Calculations on tetragonal PtNiSi [P4/nmm, tetragonal] with hybrid DFT (HSE06) yield a volume per atom of 12.5 Å^3/atom.

Calculations on tetragonal Sn$_3$Ge$_2$C [I$\bar{4}$m2, tetragonal] (+1% uniaxial strain along [001]) with hybrid DFT (HSE06) yield a volume per atom of 24.0 Å^3/atom.

With HSE06+D3(BJ), we obtain for monoclinic MgSnO$_3$ [P2$_1$/m, monoclinic] (-1.5% biaxial strain in the (001) plane) a volume per atom of 13.1 Å^3/atom.

With HISS+SOC, we obtain for tetragonal Ti$_2$TaNbGe$_2$ [P$\bar{4}$m2, tetragonal] a volume per atom of 16.7 Å^3/atom.

Calculations on Ba2N2Br [C2/c] with DFT (r2SCAN) yield a volume per atom of 25.0 Å^3/atom.

With WC, we obtain for tetragonal SrGa$_3$Al [I4mm, tetragonal] a volume per atom of 21.1 Å^3/atom.

With DFT (PBEsol), we obtain for rhombohedral Ti$_6$GaC [R$\bar{3}$, rhombohedral] a volume per atom of 15.1 Å^3/atom.

With DFT (PBEsol), we obtain for tetragonal Y$_2$CuZn [P4/mmm, tetragonal] a volume per atom of 20.9 Å^3/atom.

Calculations on monoclinic InAl$_2$GaAsSb$_3$ [Pm, monoclinic] with PET-MAD-S 1.6 (machine-learned potential) yield a volume per atom of 28.9 Å^3/atom.

Calculations on monoclinic Mg$_6$Hf$_2$ZrIn$_3$ [C2/m, monoclinic] (at 6 GPa) with DFT (PBEsol) yield a volume per atom of 19.3 Å^3/atom.

Calculations on orthorhombic In$_3$AlAs$_2$Sb$_2$ [Cmm2, orthorhombic] (-0.5% uniaxial strain along [010]) with SevenNet-l3i5 (machine-learned potential) yield a volume per atom of 31.2 Å^3/atom.

Calculations on NbZr2C [Cmcm] (+2% biaxial strain in the (010) plane) with hybrid DFT (HSE06) yield a volume per atom of 17.0 Å^3/atom.

With PET-MAD-S 1.6 (machine-learned potential), we obtain for AlBN2 [R3m] a volume per atom of 8.1 Å^3/atom.

With mBEEF, we obtain for BeMg2O3 [Imm2] a volume per atom of 10.0 Å^3/atom.

Calculations on HgCd2S2Te [P3m1] with hybrid DFT (HSE06) yield a volume per atom of 28.6 Å^3/atom.

Measurements on Ga2Se3 (Cc) find a volume of 24.56 Å³/atom (diffraction). With DFT (r2SCAN), we obtain for orthorhombic Ga$_2$Se$_3$ [Pbcn, orthorhombic] a volume per atom of 21.0 Å^3/atom.

Calculations on monoclinic In$_3$GaAlP$_5$ [Cm, monoclinic] (at 4 GPa) with DFT (r2SCAN) yield a volume per atom of 22.4 Å^3/atom.

Calculations on MgCuZn2Se4 [I-42m] with HISS yield a volume per atom of 23.0 Å^3/atom.

Calculations on SrZn2GeP [I4mm] with DFT (r2SCAN) yield a volume per atom of 20.8 Å^3/atom.

With MACE-MPA-0+D3(BJ) (machine-learned potential), we obtain for trigonal CsPdO$_6$I [P312, trigonal] a volume per atom of 17.8 Å^3/atom.

Experimentally, Mg3La (Fm-3m) has a volume of 26.16 Å³/atom (diffraction). Calculations on hexagonal Mg$_3$La [P6$_3$/mmc, hexagonal] with DFT (r2SCAN) yield a volume per atom of 27.6 Å^3/atom.

Calculations on orthorhombic Cs$_2$HgI [Cmcm, orthorhombic] with PET-OMat-S (machine-learned potential) yield a volume per atom of 59.4 Å^3/atom.

Calculations on orthorhombic V$_2$Pt$_3$Pd [Pmm2, orthorhombic] with SevenNet-0 (machine-learned potential) yield a volume per atom of 14.7 Å^3/atom.

With rev-vdW-DF2, we obtain for cubic YRu [Pm$\bar{3}$m, cubic] a volume per atom of 19.3 Å^3/atom.